DFT results

DFT (PBEsol) gives N₂NbV (11-20) (P3m1) (6.1 Å thick) an EA of 4.2 eV. r2SCAN meta-GGA gives neutral antisite Sc on the Sr sublattice in Ge₂HfSc₂Sr (I4mm) (30 atoms per supercell) (remark: doubtful: the average over energy may be far from the value at the Fermi level itself, and can even change the other way) a DOS near E_F (about ±0.4 eV) of 0.918 states/eV per atom. DFT-LDA predicts that GaIn₂Sb₃ (100) (I-4m2) (9.2 Å thick) has a valence band maximum below the vacuum level of 4.7 eV. DFT (PBEsol) predicts that a neutral K vacancy (next to 2 Br and 4 Cl) in K2BrCl (P4/mmm) (32-atom cell) (remark: doubtful: the moment doesn't fit the electron count, so bands are partly filled on this k-mesh) has a calculated largest energy gap near the Fermi level of 4.776 eV and a calculated occupied-unoccupied gap of 0.000 eV. DFT (PBEsol) gives CoNiAl2O6 (R3) a net spin moment of 0.1 μB per atom. DFT (PBEsol) predicts that neutral antisite Pd on the Au sublattice in AuPd (R-3m) (-0.5% biaxial strain in the (0001) plane (cubic {111}), 32-atom supercell) (remark: doubtful) has a DOS near E_F (about ±0.4 eV) of 0.727 states/eV per atom. DFT (PBEsol) predicts that an Al atom occupying a Ge lattice site in rhombohedral cesium germanium bromide (substituted fraction x = 1/7) has a highest spin magnetic moment among all atomic sites of 0.139 μB. DFT (PBEsol) predicts that a Ru atom occupying a Co lattice site (next to 2 Co, 6 Ni and 4 Pt) in Co₃Ni₃Pt₂ (Pmmm) (substituted fraction x = 1/12) has a DOS near E_F (about ±0.4 eV) of 1.287 states/eV per atom, a DOS spin polarization near E_F of -51.89 %, a total spin moment per cell of 31.61 μB and a highest spin magnetic moment among all atomic sites of 1.854 μB. DFT-LDA gives MnS₂Zn (110) (P4/mmm) (7.3 Å thick) a mean NN distance of 2.417 Å, a geometric slab thickness excluding atomic radii of 5.120 Å and a shortest interatomic distance of 2.381 Å. DFT (PBEsol) gives ordered PtGe₀.₅Si₀.₅ (100) (Pmn2₁) (9.1 Å thick) a mean NN distance of 2.415 Å, a geometric slab thickness excluding atomic radii of 7.618 Å and a shortest interatomic distance of 2.336 Å. PET-MAD-S 1.6 (machine-learned potential) predicts that TaW₆ (C2/m) has an average volume per atom of 16 Å³ per atom. When YNbO4 (C2/c) is measured, the band gap is 4.56 eV (monoclinic fergusonite, powder, 300 K, diffuse reflectance). mBJ predicts that fergusonite YNbO4 (C2/c) has a calculated electronic band gap of 4.5 eV. DFT-LDA predicts that the (10-10) surface of wurtzite CdO (P63mc) (12.4 Å film) has an EA of 5.7 eV. DFT (PBE) predicts that Al₂InO₆Sc (R3) has a volumetric mass density of 4.849 g/cm^3, a mean NN distance of 1.983 Å, an a-axis lattice constant of 5.170 Å, a c lattice constant of 13.74 Å, an avg. distance from Sc to its 6 NNs of 2.121 Å and an avg. distance from In to its 6 NNs of 2.203 Å. HSE06 hybrid DFT gives the (010) surface of CdSb (Pbca) (8.3 Å film) an EA of 3.6 eV. DFT (PBE) gives a (010) film of PdSn (about 8 Å thick, with Au for the outermost Pd) a DOS near E_F (about ±0.2 eV) of 0.412 states/eV per atom. DFT (PBEsol) gives Ge₂Si₃Sn (11-20) (P3m1) (H-terminated 6.0 Å slab) a valence band maximum below the vacuum level of 4.7 eV. DFT (PBE) predicts that ordered Sb₂Se₀.₅Te₂.₅ (010) (Cm) (8.5 Å thick) has a specific surface energy of 0.2 J/m^2. r2SCAN meta-GGA gives a neutral O vacancy defect (site 2 of 4) in Ge₂O₈SiW (Cmm2) (24-atom cell, chemical potentials of the pure elements) a formation energy of 4.7 eV. GFN1-xTB (tight binding) predicts that ordered GaP₀.₅As₀.₅ (P3m1) has an average volume per atom of 23 Å³ per atom. Experiment gives InSb (F-43m) a bulk modulus of 47 GPa (zincblende). DFT (PBEsol) gives InSb (indium antimonide) an incompressibility of 43 GPa. DFT-LDA predicts that a Cd atom occupying a Sc lattice site in ordered In₀.₅Sc₀.₅N (P3m1) (biaxial ε_∥ = -1% on (0001), doping level 1/9) has a total spin moment per cell of 0.999 μB and a highest spin magnetic moment among all atomic sites of 0.338 μB. DFT (PBEsol) gives the (110) surface of zinc-blende SnC (F-43m) (8.9 Å film, hydrogen-capped) a surface energy referenced to the bulk and molecular H₂ of -0.217 J/m^2. DFT (PBE) predicts that a neutral Si vacancy (site 1 of 4) in Si4GeC3 (Cm) (32-atom cell) has an average outward displacement of the defect's nearest neighbors of 0.017 Å and a maximum host-atom displacement Δr_max of 1.727 Å. DFT (PBEsol) gives Ga substituting for Mg (site 2 of 2) in Mg2GeSiO6 (R3) (1 in 8) a total spin moment per cell of 0.924 μB. revPBE predicts that diamond cubic tin (remark: doubtful) has a DOS near E_F (about ±0.2 eV) of 0.074 states/eV per atom. DFT (PBEsol) gives ordered Mg₁.₅Zn₀.₅In (Amm2) (remark: doubtful: it includes the strain energy of another functional's geometry) a formation energy referenced to the P-6m2 phases of MgIn and MgZn of 5.601 meV per atom. DFT (PBE) gives the (010) surface of Zn4S3Se (Cm) (7.8 Å film) a mean NN distance of 2.315 Å, a geometric slab thickness excluding atomic radii of 6.460 Å and a shortest interatomic distance of 2.278 Å. DFT (PBEsol) gives a neutral Ta interstitial in LaYTa2O8 (P2) (24-atom cell) a total spin moment per cell of 1 μB and a highest spin magnetic moment among all atomic sites of 0.194 μB. DFT (PBE) gives rutile vanadium dioxide (100) (P4₂/mnm) (9.2 Å thick) a mean NN distance of 1.840 Å, a geometric slab thickness excluding atomic radii of 8.838 Å and a shortest interatomic distance of 1.754 Å. PBE+D3(BJ) predicts that a neutral vacancy in Se (selenium) (P3₁21) (27-atom cell, chemical potentials of the pure elements) has a formation energy of 1.3 eV. MACE-MPA-0 (machine-learned potential) predicts that CoLiO₄ (Cmmm) (remark: doubtful: it relaxed to a cell whose proportions differ from the given one's by over 8%) has an average volume per atom of 11 Å³ per atom.